Computed values

Compound & Symmetry & System & Functional & Remark & Result & expt. \\
\hline
Hg$_{4}$GaVO$_{8}$ & F222 & +3.6% shear strain between [001] and [010] & PBE+D3(BJ) & - & energy relative to the unstrained cell 0.347 meV/atom; shear stress 0.203 GPa & - \\
Mg$_{3}$Zn$_{5}$SSe$_{7}$ & Pm & - & PBE0@PBE & - & calculated band gap 3.30 eV & - \\
α-tin monosulfide & - & - & DFT-LDA & - & volume 23.0 Å³ per atom & volume = 24.54 Å³/atom (diffraction) \\
TaVC & P3m1 & - & PET-OMat-S (machine-learned potential) & - & lowest optical phonon at the zone centre (negative if imaginary) 171.2 cm⁻¹ & - \\
Rb2CoSe2 & Ibam & on the lattice of Cs2CoSe2 & DFT (PBEsol) & - & mean distance to the nearest neighbour 2.837 Å; mean distance from the Rb site to its 10 nearest neighbours 3.698 Å & - \\
vacancy-ordered double perovskite rubidium hexabromoplatinate & - & on the lattice of Rb2SeBr6 & MACE-MPA-0 (machine-learned potential) & - & bulk modulus 12 GPa & - \\
Zr$_{3}$Mo$_{2}$N$_{5}$ & R-3m & - & DFT (PBEsol) & - & lattice constant a 3.168 Å; lattice constant c 37.86 Å; density 8.109 g/cm³; mean distance to the nearest neighbour 2.212 Å; shortest distance from Mo to its first shell of neighbours 2.191 Å; longest distance from Mo to its first shell of neighbours 2.195 Å & - \\
vanadium dioxide & P4$_{2}$/mnm & on the lattice of SnO2 & DFT (PBE) & - & mean distance to the nearest neighbour 2.050 Å; mean distance from the V site to its 6 nearest neighbours 2.085 Å & - \\
hafnium disulfide & - & two-dimensional (2D) nanosheet & DFT (PBEsol) & - & hole mass (harmonic mean over directions) 0.242 m_e & - \\
Ba$_{3}$HfTi$_{2}$O$_{9}$ & Pmm2 & - & DFT-LDA & doubtful: it includes the strain energy of another functional's geometry & energy of formation -3.54 eV per atom & - \\
ZrTiN2 & P4/mmm & - & revTPSS & - & density of states within about 0.2 eV of the Fermi level 0.420 states/eV per atom; mean Fermi velocity 7.228 10⁵ m/s & - \\
monoclinic ordered In0.25Ga0.25Al0.5N & Cm & +0.8% biaxial strain in the (001) plane & DFT (PBE) & - & energy relative to the unstrained cell 1.282 meV/atom; mean in-plane stress, positive in tension 2.391 GPa & - \\